{"compound": "Ca3WO6 (tricalcium tungstate)", "space_group": "No. 148", "system": "at 8 GPa", "method": "PBEsol", "mean atomic volume [Å³ per atom]": 13.0, "experimental value": "Ca3WO6 (P21/c) at ambient pressure: volume 12.91 Å³/atom (diffraction)"}
{"compound": "W4S3Se5", "space_group": "No. 8", "system": "-3% uniaxial strain along [010]", "method": "GFN1-xTB (tight binding)", "energy relative to the unstrained structure [meV per atom]": 10.40, "uniaxial stress (tension positive) [GPa]": -6.424}